Computed values

8H hexagonal perovskite LiBa4Ta3O12 | HSE06+D3 | high-frequency relative permittivity 4.16
CeB4 (P4/mbm, tetragonal) | optB88-vdW | cell parameter a 7.187 Å | c lattice constant 4.088 Å [measured: a = 7.205, c = 4.091 Å (tetragonal)]
312 MAX phase Ti3GeC2 | rev-vdW-DF2 | cell parameter a 3.085 Å | c lattice constant 17.771 Å [measured: a = 3.09, c = 17.764 Å (powder X-ray diffraction)]
Hg2SO4 (P2/c, monoclinic) | revPBE | cell parameter a 6.354 Å | b lattice parameter 5.000 Å | c lattice constant 9.363 Å | β angle 88.39 ° [measured: a = 6.277, b = 4.429, c = 8.36 Å (single crystal, 295 K, single-crystal X-ray diffraction, on the paper's own axes)]
BaZnOS (Cmcm, orthorhombic) | revPBE | cell parameter a 4.011 Å | b lattice parameter 13.184 Å | c lattice constant 6.225 Å [measured: a = 3.962, b = 12.854, c = 6.117 Å (240 K, diffraction, on the paper's own axes)]
C15 ScIr2 (Fd-3m, cubic) | PBE0 | cell parameter a 7.341 Å [measured: a = 7.348 Å (C15)]
Ba2TiO4 (P21/c, monoclinic) | DFT-LDA | atomic volume 17 Å3/atom [measured: volume 17.65 Å³/atom (diffraction)]
monoclinic HfO2 (P21/c) | DFT-LDA | calculated band gap 3.9 eV [measured: band gap 5.7 eV (monoclinic)]